With GGA-PBEsol, we obtain for rubidium vanadium iodide (RbVI3) (P63/mmc, hexagonal) (remark: not the ground state) a mean atomic volume of 36.5 Å³ per atom. As measured, RbVI3 (P63cm) has a volume of 37.76 Å³/atom (diffraction).

Calculations on lithium gold telluride (LiAuTe2) (P3m1, trigonal) with GGA-PBEsol yield a density of states N(E) averaged over approximately EF ± 0.2 eV of 0.513 states/eV per atom, an avg. Fermi velocity vF of 5.904 10⁵ m/s, an elastic constant C11 of 18.69 GPa, an elastic constant C12 of 24.84 GPa, an elastic constant C13 of 29.75 GPa and an elastic constant C33 of 77.04 GPa.